Calculated properties

DFT (PBE) run on rock-salt NaBr finished: volume per atom = 27.6 Å³ per atom [measured: volume 26.64 Å³/atom (diffraction)]